Computed values

| Compound | Space group | System | Functional | Remark | Mean atomic volume [Å3/atom] | lab value |
|---|---|---|---|---|---|---|
| Cd4Se3Te | R3m | - | HISS+SOC | - | 30.0 | - |
| α-NaFeO2-type HfN2Sr | - | -2% biaxial strain in the (0001) plane | DFT-LDA | - | 13.3 | - |
| Ag2AlInS2Se2 | C2 | - | OFR2 | - | 24.0 | - |
| In4AlAs4Sb | R3m | - | PET-OMat-S (machine-learned potential) | - | 29.7 | - |
| NiPtCu8 intermetallic | P4/m | +1.6% biaxial strain in the (001) plane | EAM (force field) | - | 11.7 | - |
| yttrium iridium boride (YIr3B2) | P6/mmm | - | HSE | - | 13.2 | YIr3B2 (C2/m): volume 13.18 Å³/atom (diffraction) |
| BaGePdSi2 | Fmm2 | - | vdW-DF2 | - | 23.4 | - |
| titanium tin platinum selenide (TiSnPt2Se8) | P2/m | - | rVV10 | - | 23.5 | - |
| lithium calcium arsenide (LiCaAs) | P-6m2 | - | PET-OMat-S (machine-learned potential) | - | 21.7 | - |
| Mg4CuGa intermetallic | I422 | - | AM05 | - | 18.8 | - |
| PdPtAgGa intermetallic | I4/mmm | - | r²SCAN | - | 15.3 | - |
| MoZn8 intermetallic | I4/mmm | - | GGA-PBEsol | - | 13.9 | - |
| MgTlO6I | P312 | at 4 GPa | GGA-PBEsol | - | 11.8 | - |
| SrLa intermetallic | P-6m2 | - | r²SCAN | - | 45.1 | - |
| θ-MnN | I4/mmm | +1.5% uniaxial strain along [110] | MACE-MPA-0 (machine-learned potential) | doubtful | 9.2 | - |
| Y4RuNi intermetallic | I422 | - | MACE-MPA-0 (machine-learned potential) | - | 24.0 | - |
| iron dinitride | Pnnm | - | PET-OMat-S (machine-learned potential) | - | 7.7 | - |
| MoPt2Au intermetallic | P4/mmm | - | DFT-LDA | - | 15.2 | - |
| F2NaSe2 | C2/m | - | vdW-DF3-opt2 | - | 18.3 | - |
| stannite Cu2GeHgS4 | - | - | HSE | - | 20.2 | volume 19.84 Å³/atom (diffraction) |
| HfTaWMo intermetallic | Pm | - | r²SCAN | - | 17.5 | - |
| AsInS | P2_1/m | - | BEEF-vdW | - | 24.5 | - |
| iridium diboride | Pmmn | - | DFT-LDA | - | 9.2 | - |
| GaAl2BN4 | P3m1 | - | r²SCAN | - | 9.6 | - |
| mercury lead sulfide (HgPbS2) | P-4m2 | - | WC | - | 29.9 | - |
| WRh2Cu intermetallic | Fmmm | - | optB88-vdW | - | 14.1 | - |
| tin lead silicide (Sn2PbSi5) | Cm | - | r²SCAN | - | 25.7 | - |
| InGeO3 | P-31m | - | MACE-MPA-0 (machine-learned potential) | - | 15.2 | - |
| cesium aluminum molybdate | P-3m1 | - | r²SCAN | - | 18.1 | volume 17.87 Å³/atom (diffraction) |
| AsIn6NP4 | R3 | -1% biaxial strain in the (0001) plane | GFN1-xTB (tight binding) | - | 24.6 | - |
| Mg2CdZnS4 | P-4m2 | - | PET-OMat-S+D3(BJ) (machine-learned potential) | - | 22.2 | - |
| CdIn2Li2Se6Zn | P1 | - | GGA-PBEsol | - | 25.5 | - |